{"formula": "Ca1 Ge1 Pd1", "sg": "P63/mmc, hexagonal", "xc": "rev-vdW-DF2", "density of states within about 0.2 eV of the Fermi level [states/eV per atom]": 0.512}
{"formula": "PbFCl-type LaSeF", "xc": "RS-DDH", "theoretical band gap [eV]": 2.2, "experimental value": "band gap = 2.3 eV (powder, diffuse reflectance)"}
{"formula": "Al3 Pt2 Y1", "sg": "P6/mmm, hexagonal", "xc": "SOGGA", "volume [Å³/atom]": 17}
{"formula": "C1 Mo1 Nb1 Sn1", "sg": "P-3m1, trigonal", "xc": "DFT-PBEsol", "phonon-limited resistivity at 300 K [μΩ cm]": 31}